Computed values

1. Sm4SbSe3 (I4/mmm), -3% biaxial strain in the (001) plane: DFT-HSE06 (remark: doubtful: the cells may be in different spin or electronic states, so their differences needn't come from the stated change) density of states within about 0.2 eV of the Fermi level 0.647 states/eV per atom, spin polarisation near the Fermi level 99.50 %, largest spin moment on one atom 5.761 μB
2. tetragonal Cd2Pb3S5 (I4/mmm, no. 139), -0.75% biaxial strain in the (100) plane: r²SCAN+rVV10 volume 23.7 Å³ per atom
3. tetragonal HfInPd2 (P4/mmm, no. 123), -0.75% uniaxial strain along [100]: PET-OMat-S (machine-learned potential) (remark: without LO-TO splitting) highest zone-center phonon frequency 150 cm⁻¹
4. NaLi2Rh3Se6 (R-3): DFT-r2SCAN volume 19.0 Å³ per atom
5. hexagonal B2CeCo3 (P6/mmm, no. 191): DFT-PBEsol volume 10.7 Å³ per atom [experiment: volume 11.23 Å³/atom (diffraction)]
6. tetragonal Fe2MoPt (I-4m2, no. 119): DFT (LDA) density of states within about 0.2 eV of the Fermi level 0.996 states/eV per atom, mean Fermi velocity 3.115 10⁵ m/s, spin polarisation near the Fermi level -7.80 %, largest spin moment on one atom 1.736 μB, magnetocrystalline anisotropy (positive for an easy axis) -0.052 meV/atom, magnetocrystalline anisotropy per volume (positive for an easy axis) -0.672 MJ/m³
7. monoclinic tin dioxide (C2/m, no. 12): evGW0@PBEsol calculated smallest direct gap 3.217 eV [experiment: SnO2 (P42/mnm): band gap 3.5 eV (approximate)]
8. trigonal Cl6CsMnY (P-31c, no. 163): PET-OMat-S (machine-learned potential) bulk modulus 14 GPa